With r2SCAN, we obtain for a neutral O vacancy in Sr5Nb4O15 [P-3c1] (O-rich) a formation energy E_f of 5.96 eV.
With r2SCAN, we obtain for the (110) face of yttrium dialuminide [I4_1/amd] a work function of 3.87 eV.
Calculations on the (110) surface of BiMg2O4 [C2/m] with r2SCAN yield a surface energy σ of 0.40 J/m2.
With r2SCAN, we obtain for the (20-1) face of HfNZr4 [C2/c] a surface energy σ of 1.99 J/m2.
Calculations on LuMn15Sb16Sr8 [Cm] with r2SCAN+rVV10 (remark: the magnetic order is undecided) yield a magnetic moment of 0.12 μB/atom.
With r2SCAN, we obtain for Au3Cs2Sn2 [R-3m] a largest local moment of 0.29 Bohr magnetons, a magnetization of 0.00 T, an abs(P(EF)) of 0.00 % and an energy by which FM order is favored over the best competing order of -8 meV per magnetic atom.
With r2SCAN+rVV10, we obtain for the (100) face of AsNaO5Ti [P2_1/c] an IP of 7.71 eV.
Calculations on the (100) surface of HoAsSe [Pnma] with RPBE yield a DFT-RPBE adsorption energy E_ads of H of 0.69 eV.
With HSEsol, we obtain for AuO2Sc [P6_3/mmc] an atomic volume of 13.4 A^3/atom.
Calculations on tetragonal zirconium oxysulfide [P4/nmm] with r2SCAN yield an atomic volume of 13.8 A^3/atom. When ZrOS (P213) is measured, the volume is 15.40 Å³/atom (diffraction).
With r2SCAN+rVV10, we obtain for beta-zirconium nitride bromide a bulk modulus K of 54 GPa.
With r2SCAN+rVV10, we obtain for a neutral N vacancy in ordered MgSn0.5Ge0.5N2 [Pmn2_1] (N-rich growth conditions) a formation energy E_f of 2.76 eV.
With r2SCAN, we obtain for Ho2Mo2C3 [C2/m] a density of 9.07 g/cm³, an E_compound − E_competing phases of -58 meV/atom and a DOS at EF of 0.22 per eV per atom.
With r2SCAN, we obtain for GeO6TeZn [P4_2nm] a density of 6.41 g/cm³, an E_compound − E_competing phases of 10 meV/atom and a cohesion energy of 4.17 eV/atom.
With r2SCAN, we obtain for Nb3Si2 [P4/mbm] an orientationally averaged coefficient of linear thermal expansion αL at 300 K from fully quasiharmonic r²SCAN calculations of 6.7 10⁻⁶/K and a fraction of the positive contribution to thermal expansion canceled by modes with negative Grüneisen parameters at 300 K (r2SCAN) of 0.00 %.
Calculations on the (011) face of orthorhombic iridium monosilicide with r2SCAN (remark: on (011), nearest to Ir) yield a ΔE‡_diss from H2(g) (r²SCAN) of 0.078 eV and a transition-state energy ETS for dissociative adsorption of H2 (r²SCAN) of 0.08 eV.
With r2SCAN, we obtain for Al2Hf3Pd3 [C2/m] a density of 10.67 g/cm³, an E_compound − E_competing phases of 106 meV/atom, a cohesion energy of 5.50 eV/atom and a DOS at EF of 0.59 per eV per atom.
Calculations on NbRu15B24 [P3m1] with r2SCAN yield a bulk modulus K of 308 GPa.
Calculations on the (211) face of AgAl8 [I4/mmm] with r2SCAN yield a surface energy σ of 0.99 J/m2.
With r2SCAN+rVV10, we obtain for the (11-1) face of Cu2GeHgS2Te2 [C2] a surface energy σ of 0.53 J/m2.
Calculations on Ca2Ge3O8 [C2/m] with G0W0 with the Bethe-Salpeter equation (from r2SCAN) (remark: estimated for the indirect exciton, with the direct one at 5.76 eV) yield a theoretical optical band gap (G0W0-BSE) of 5.42 eV.
With HSE06+D3, we obtain for ordered W0.125Mo0.875F6 [Im-3m] a magnetic moment of 0.00 μB/atom.
With r2SCAN+rVV10, we obtain for the (110) surface of Ga2GeSe [I-42d] a surface energy σ of 0.76 J/m2.
Calculations on the (001) surface of Sr-åkermanite (Sr2MgSi2O7) [P-421m] with r2SCAN+rVV10 yield an electron affinity (semilocal DFT) of -1.72 eV and a VBM depth below vacuum (semi-local functional) of 3.49 eV.